Calculated properties

1. hexagonal Mg6LuSc in No. 187, +1.8% [11-20]/[0001] shear strain: GGA-PBE calculated bandgap energy 0.00 eV
2. Ni2PAs in C2/m: GGA-PBEsol electronic DOS in a window of about ±0.2 eV centered on the Fermi energy 0.442 states/eV per atom
3. cubic perovskite lead metastannate: HSE06@PBE calculated bandgap energy 3.02 eV [experiment: PbSnO3 (Fd-3m): band gap = 2.8 eV (powder, UV-vis diffuse reflectance)]
4. tetragonal Sr2ZrNbO6 in No. 87, -2.4% isotropic strain within the (100) plane: GGA-PBE volume per atom 13.4 A^3/atom
5. spinel trichromium tetroxide in No. 227, pressurized to 8 GPa: GGA-PBEsol volume per atom 9.8 A^3/atom
6. tsumoite (bismuth monotelluride), -1.2% isotropic strain within the (0001) plane: DFT-LDA volume per atom 32.8 A^3/atom [experiment: unstrained BiTe (P-3m1): volume = 33.94 Å³/atom (diffraction)]
7. rhombohedral ordered In0.5Al0.5Sb in No. 160: r²SCAN (remark: without LO-TO splitting) highest Γ-point phonon frequency 311 1/cm
8. NiAgSi4 in P4/mmm, -3% biaxial strain in the (001) plane: r²SCAN electronic DOS in a window of about ±0.2 eV centered on the Fermi energy 0.367 states/eV per atom
9. trigonal ordered In0.75Ga0.25Te0.5Se0.5 in No. 156, +2% isotropic strain within the (0001) plane: PET-OMAD-S+D3(BJ) (machine-learned potential) volume per atom 29.5 A^3/atom
10. rhombohedral Ru3Co2Ga5 in No. 166, +1.5% isotropic strain within the (0001) plane: GGA-PBEsol (remark: doubtful) electronic DOS in a window of about ±0.2 eV centered on the Fermi energy 0.617 states/eV per atom
11. ZrTiN2 in P4/mmm, at 1.5 GPa: GGA-PBE electronic DOS in a window of about ±0.2 eV centered on the Fermi energy 0.429 states/eV per atom, ⟨vF⟩ 7.085 10⁵ m/s
12. trigonal GeTiCSn in No. 156, using the GeSiCSn cell parameters: GGA-PBEsol ⟨vF⟩ 1.933 10⁵ m/s
13. tetragonal Ba2F2ClI in No. 99, +1% axial strain along [110] at fixed cross-section: GGA-PBEsol (remark: without LO-TO splitting) highest Γ-point phonon frequency 272 1/cm
14. orthorhombic ordered In0.75Ga0.25N in No. 38, pressurized to 6 GPa: GGA-PBE lattice parameter a 3.429 Å, lattice parameter b 6.879 Å, length of lattice vector c 9.745 Å, mass density 6.795 g/cc, average nearest-neighbor distance ⟨dNN⟩ 2.047 Å, ⟨d⟩ from the N site to its 4 NNs 2.107 Å
15. orthorhombic WVO4 in No. 51, +1% axial strain along [100] at fixed cross-section: GGA-PBE electronic DOS in a window of about ±0.4 eV centered on the Fermi energy 0.522 states/eV per atom, degree of spin polarisation around EF 31.42 %, highest spin magnetic moment among all atomic sites 1.425 μB, E_strained − E_unstrained 0.526 meV atom⁻¹, uniaxial tensile stress (negative in compression) 1.146 GPa
16. Co7Cu in C2/m, +1% uniaxial strain along [001]: WC magnetic moment per atom 1.41 μB/atom
17. scheelite-type silver(I) perrhenate, +2.4% isotropic strain within the (100) plane: WC electron effective mass 1.03 m_e
18. monoclinic ordered K0.5Na0.5MnF3 in No. 11: PBE+U lattice parameter a 5.855 Å, lattice parameter b 8.391 Å, length of lattice vector c 5.859 Å, angle between the a and c axes of the conventional cell 90.00 degrees
19. tetragonal TiPtSiP in No. 129: MACE-MPA-0 (machine-learned potential) (remark: without LO-TO splitting) highest Γ-point phonon frequency 285 1/cm
20. Bi4Se3Te3 in Pm: MACE-MPA-0+D3(BJ) (machine-learned potential) volume per atom 30.6 A^3/atom
21. SnSi3O8 in Cmmm: GGA-PBEsol hole effective mass mh* harmonically averaged over directions 1.330 m_e
22. orthorhombic ScHf2Nb in No. 25, +0.75% isotropic strain within the (001) plane: GGA-PBE lattice parameter a 3.141 Å, lattice parameter b 5.026 Å, length of lattice vector c 5.505 Å, mass density 9.454 g/cc, average nearest-neighbor distance ⟨dNN⟩ 3.066 Å, d_min(Hf–first shell) 3.040 Å
23. rhombohedral AgCu2Al in No. 166: GGA-PBE volume per atom 14.1 A^3/atom
24. tetragonal Mn6RuPtN2 in No. 123: WC (remark: doubtful) electronic DOS in a window of about ±0.2 eV centered on the Fermi energy 0.850 states/eV per atom, degree of spin polarisation around EF 30.13 %, highest spin magnetic moment among all atomic sites 2.690 μB
25. orthorhombic Al2GeO4F2 in No. 62: GGA-PBEsol E_f -2.83 eV per atom
26. hexagonal Li6CSe in No. 187, pressurized to 6 GPa: GGA-PBEsol electronic DOS in a window of about ±0.2 eV centered on the Fermi energy 0.106 states/eV per atom
27. monoclinic Ti3Si3N8 in No. 6: HSE calculated bandgap energy 2.78 eV
28. AgCuS in Pnma, +1% uniaxial strain along [010]: GGA-PBE hole effective mass mh* harmonically averaged over directions 0.527 m_e, E_strained − E_unstrained 0.455 meV atom⁻¹, uniaxial tensile stress (negative in compression) 0.864 GPa
29. rutile titania in No. 136, pressurized to 7.5 GPa: GFN1-xTB (tight binding) volume per atom 8.8 A^3/atom [experiment: TiO2 (P42/mnm) at ambient pressure: volume = 10.39 Å³/atom (diffraction)]
30. BiMn2SbO6 in Cm: SCAN calculated bandgap energy 0.00 eV
31. ZnPb2 in I4/mcm: PET-OMAD-S (machine-learned potential) E_f 0.06 eV per atom
32. hexagonal MoCu5 in No. 182: PET-MAD-S 1.6 (machine-learned potential) E_f 0.29 eV per atom